First-principles data

In the lab, ZnCN2 (I-42d) shows a band gap of 4.32 eV (indirect gap).
Q: What does DD-RSH-CAM with spin-orbit coupling give for ZnCN2 (space group I-42d)?
A: The calculated band gap is 6.28 eV.

Task: estimate the HSE06 result for CuMg3O4 (space group I4/mcm).
Answer: calculated band gap 2.63 eV

Task: estimate the HSE06 result for CdAsP (space group Pna21).
Answer: calculated band gap 1.97 eV

Q: What does DD-r²SCANH with spin-orbit coupling give for Ba2Hf7O16 (space group R-3)?
A: The calculated band gap is 6.58 eV.